When RuTeSe [No. 198] is calculated with HSE06, the calculated least direct gap is 1.34 eV. When Ba7Ru8O32 [No. 81] is calculated with r2SCAN (remark: with most of the surface rearranged), the flatness of the equilibrium shape is 1.23, the mean surface energy of the equilibrium shape is 0.38 J/m², the formation energy of a 5 nm particle is -1.627 eV per atom and the sphericity of the equilibrium shape is 0.92. Experiment gives LaCuO2 (R-3m) a volume of 18.10 Å³/atom (diffraction). We ran PBEsol on LaCuO2 [No. 194] and found that its volume is 18 Å³/atom. We ran r²SCAN+rVV10 on Al6AsP5 [No. 5] and found that its volume is 21 Å³/atom. When Y3Th2Sn3 (0001) [No. 193] is calculated with r2SCAN (remark: on (0001), next to Th), the barrier to splitting gaseous CH4 in r2SCAN is 0.74 eV, the barrier to splitting adsorbed CH4 in r2SCAN is 0.87 eV and the transition-state energy for splitting CH4 in r2SCAN is 0.74 eV. We ran HSE06, as a correction to r²SCAN+rVV10 on CaSnF6 (10-10) [No. 163] (against: Si) (remark: about 0.8 eV less on a face of like energy) and found that its ionisation energy by HSE06 is 12.38 eV and its electron affinity by HSE06 is 4.30 eV. When PaNi5 [P6/mmm] is calculated with r2SCAN, the bulk modulus is 200 GPa. We ran r²SCAN+rVV10 on MgHg2ZnS4 [I-42m] and found that its shear modulus is 18 GPa and its Young's modulus is 50 GPa. We ran r2SCAN on PdPtInPb (131) [No. 63] and found that its surface energy is 0.8 J/m2. We ran r²SCAN+rVV10 on a neutral Cd-site vacancy (V_Cd) in K2Cd3Te4 [No. 164] and found that its change of the net moment by a vacancy is 0.00 μB. When Mn2ScSbO6 (R3) is measured, the ordered moment is 4.62 μB (for Mn, 4 K, neutron powder diffraction). When Mn2ScSbO6 [C2/c] is calculated with r²SCAN+U, the largest atomic moment is 4.15 μB, the magnetisation is 0.00 T and the lead of parallel spins over the best other order is -18 meV per magnetic atom. When P at the S position (P_S) in LiBe2GaS4 [No. 82] is calculated with the study of a defect (r²SCAN, against HSE06's band edges), the defect's formation energy in mid-gap, under the growth that favours it is 1.60 eV.